{"formula": "L10 PtFe", "sg": "P4/mmm", "case": "at 1.5 GPa", "xc": "PET-OMat-S (machine-learned potential)", "atomic volume [Å³ per atom]": 14, "observed": "PtFe (P4/mmm) at ambient pressure: volume = 13.80 Å³/atom (diffraction)"}